Simulation summary

* HgCs₂F₄ (I4/mmm, No. 139): SevenNet-0+D3(BJ) (machine-learned potential) cell volume per atom 22.9 Å^3/atom
* SnTiBa₂O₆ (Amm2, No. 38), under uniaxial strain of +1.6% in the [001] direction: PET-MAD-S 1.6 (machine-learned potential) E_strain 2.153 meV atom⁻¹, tension-positive uniaxial stress 3.147 GPa
* Al₂InYN₄ (C2/m, No. 12): DFT-LDA formation enthalpy -1.38 eV atom⁻¹
* PbAs₂O₆ (P3̄1m, No. 162), in the unit cell of HgAs₂O₆: vdW-DF B0 142 GPa
* SnMg₂SiO₆ (R3, No. 146): r2SCAN meta-GGA lowest zone-center optical phonon frequency (negative if imaginary) 203.5 1/cm
* MoTiN (I4̄m2, No. 119): DFT (PBEsol) density of states within about 0.2 eV of the Fermi energy 0.550 states/eV per atom
* Bi₂GaIn (P4̄m2, No. 115): r2SCAN meta-GGA (remark: doubtful) density of states within about 0.2 eV of the Fermi energy 0.063 states/eV per atom
* ZrGa2-type Al₂Ti, biaxial ε∥ = -3.6%, (001) plane: EAM (force field) cell volume per atom 16.1 Å^3/atom [measured: unstrained Al2Ti (Cmmm): volume = 16.09 Å³/atom (diffraction)]
* Zr₂Hf₂Se₄Te₃S, 2D slab, ε = +2% along the shortest lattice translation, zero transverse strain: HSE06 hybrid DFT (remark: doubtful: the step to a band edge, which was taken from another method's bands, may not hold here) valence band maximum below the vacuum level 5.25 eV
* BiSbTe₃ (P2/m, No. 10), under uniaxial strain of +3% in the [010] direction: PBE+D3 tension-positive uniaxial stress 1.494 GPa
* Hf4Nb2CN5 (P-3m1): DFT (PBEsol) formation enthalpy -1.56 eV atom⁻¹
* Zn4SSeTe2 (P4/mmm): SevenNet-l3i5 (machine-learned potential) B0 57 GPa
* W2MoSi6 (C222): r2SCAN meta-GGA lowest zone-center optical phonon frequency (negative if imaginary) 162.0 1/cm
* Ba2ScNbO6 (P4/mmm), -3% biaxial strain in the (001) plane: DFT (PBEsol) (remark: doubtful) mh* (harmonic average over directions) 1.545 m_0
* AlGaIn₂S₆ (P6̄m2, No. 187), at a pressure of 2 GPa: DFT (PBEsol) calculated electronic band gap 0.25 eV
* GaScMgO₄ (R3m, No. 160): optB86b-vdW (remark: doubtful) mh* (harmonic average over directions) 1.484 m_0
* RuTiSr₂O₆ (P4/mmm, No. 123), biaxial ε∥ = +3.6%, (100) plane: HSEsol magnetization M 0.12 μB per atom
* Pt₁₂FeMn₃ (P4/mmm, No. 123): PW91 density of states within about 0.4 eV of the Fermi energy 0.747 states/eV per atom, spin polarisation of the electronic states near the Fermi level 11.59 %, maximum local spin moment 3.721 μB
* NbTiSr₂O₆ (P4/mmm, No. 123), biaxial ε∥ = -3%, (001) plane: DFT (PBE) cell volume per atom 12.3 Å^3/atom
* NiCoSi₂ (P2₁, No. 4): revPBE density of states within about 0.2 eV of the Fermi energy 0.402 states/eV per atom
* HgTeWO₆ (P4̄2₁m, No. 113): rev-vdW-DF2 cell volume per atom 14.5 Å^3/atom
* SnHfS₄, 2D slab: DFT (PBE) calculated direct gap Eg,dir 0.932 eV
* TiSrN₂ (P4/nmm, No. 129), at a pressure of 15 GPa: DFT (PBEsol) (remark: doubtful) effective mass of electrons 0.17 m_0
* ZrHfGe₂O₈ (I4̄m2, No. 119): DFT (PBE) mh* (harmonic average over directions) 2.432 m_0
* Co₆NbW (P4/mmm, No. 123), biaxial ε∥ = +2.4%, (001) plane: DFT-LDA density of states within about 0.2 eV of the Fermi energy 1.062 states/eV per atom
* LaSO (Cmce, No. 64), under uniaxial strain of -0.75% in the [100] direction: r2SCAN meta-GGA effective mass of electrons 0.67 m_0
* cubic ZnS, (001) in-plane biaxial strain of +1%, no out-of-plane cell relaxation: r2SCAN meta-GGA calculated direct gap Eg,dir 2.626 eV [measured: unstrained ZnS (sphalerite, F-43m): band gap = 3.6 eV (at Γ)]
* GeCSi₂O₈ (C2, No. 5): DFT (PBEsol) mh* (harmonic average over directions) 2.658 m_0
* Cu₄CsAs₃ (P4/mmm, No. 123): r2SCAN meta-GGA cell volume per atom 20.7 Å^3/atom
* Cs3KAg2Bi2 (Pm): RPBE (remark: doubtful: it includes the strain energy of another functional's geometry) formation enthalpy -0.32 eV atom⁻¹
* NaLiTaNbO6 (R3): DFT (PBE) cell volume per atom 11.7 Å^3/atom
* Zn₂HgS₃ (P6₃mc, No. 186): Stillinger-Weber (force field) G_VRH 27.04 GPa, Young's modulus E in the Hill approximation 73.43 GPa, C11 128.0 GPa, C12 66.81 GPa, C13 64.36 GPa, C33 127.3 GPa